tetragonal technetium tetrabromide (TcBr₄) (I4/mmm, #139) by r2SCAN+rVV10 => E_f -0.31 eV/atom
rhombohedral Zn₁₄Pd₃Ba₂ (R3̄m, #166) by r2SCAN => E_f -0.31 eV/atom
orthorhombic Pd₂KRbF₆ (Pmn2₁, #31) by r2SCAN => E_f -2.13 eV/atom
Ni2ZrSn (Fm-3m) by r2SCAN+rVV10 => E_f -0.52 eV/atom
monoclinic palladium trichloride (PdCl₃) (P2₁/c, #14) by r2SCAN+rVV10 => E_f -0.61 eV/atom
Rb2LiVI6 (C2/m) by r2SCAN+rVV10 => E_f -1.24 eV/atom
Li3Ag2F12 (Cmm2) by r2SCAN => E_f -1.71 eV/atom
BaCoRuH6 (Cc) by r2SCAN => E_f -0.25 eV/atom
orthorhombic C₂N₂Se₃ (Pnma, #62) by r2SCAN+D4 => E_f 0.48 eV/atom
orthorhombic Zn₃Nd (Pnma, #62) by r2SCAN => E_f -0.38 eV/atom
hexagonal SnNaAs (P6₃mc, #186) by r2SCAN => E_f -0.40 eV/atom
cubic Ca₃NTe (Pm3̄m, #221) by PBE => E_f -1.03 eV/atom
NaCaPd6Ge (R3m) by r2SCAN => E_f -0.47 eV/atom
trigonal AlLiCs₂F₆ (P3̄m1, #164) by HSE06 => E_f -3.32 eV/atom
HfRuOsSi (F-43m) by r2SCAN => E_f -0.69 eV/atom
Heusler ScPd2Sn (Fm-3m) by PBE => E_f -0.86 eV/atom
tetragonal RhLaCsH₅ (P4/nmm, #129) by r2SCAN => E_f -0.51 eV/atom
Ag2O (Pmmm) by PBE => E_f 0.01 eV/atom; vs measured: Ag2O (Pn-3m): formation enthalpy = -30.5 kJ/mol (298 K)
orthorhombic Au₂CuTlS₂ (Cmce, #64) by HSE06 => E_f -0.26 eV/atom
trigonal cobalt(II) sulfide (CoS) (P3̄m1, #164) by r2SCAN+rVV10 => E_f -0.35 eV/atom; vs measured: CoS (α): formation enthalpy = -19.8 kcal/mol, or -0.429 eV/atom (298 K)
L12 Ga₃Sc by PBE => E_f -0.49 eV/atom
orthorhombic CuCs₂F₄ (Cmce, #64) by PBE => E_f -2.27 eV/atom
monoclinic Co₂(SO₄)(OH)₄·H₂O (C2/c, #15) by r2SCAN+rVV10 => E_f -1.22 eV/atom
orthorhombic RbNiSe₂H (Cmce, #64) by r2SCAN+rVV10 => E_f -0.56 eV/atom
beta-hafnium nitride bromide by r2SCAN => E_f -1.91 eV/atom
monoclinic sodium hafnate (Na₂HfO₃) (C2/m, #12) by r2SCAN => E_f -2.85 eV/atom
tetragonal Sn₂Ag₅Cl₉ (I4/mmm, #139) by r2SCAN => E_f -0.74 eV/atom
vacancy-ordered double perovskite rubidium hexachlorozirconate by r2SCAN+rVV10 => E_f -2.35 eV/atom
trigonal Al₂Zn₅Ba₆Si₇ (P3m1, #156) by r2SCAN => E_f -0.40 eV/atom
NaIO3 (R3m) by r2SCAN+rVV10 => E_f -0.90 eV/atom; vs measured: NaIO3 (Pnma): formation enthalpy = -481.8 kJ/mol, or -0.9987 eV/atom (298.15 K, National Bureau of Standards evaluation of thermochemical measurements)
NaMnPO4·H2O (Pmn21) by r2SCAN+U+rVV10 => E_f -2.02 eV/atom
orthorhombic U₂SrO₆ (Immm, #71) by r2SCAN => E_f -3.51 eV/atom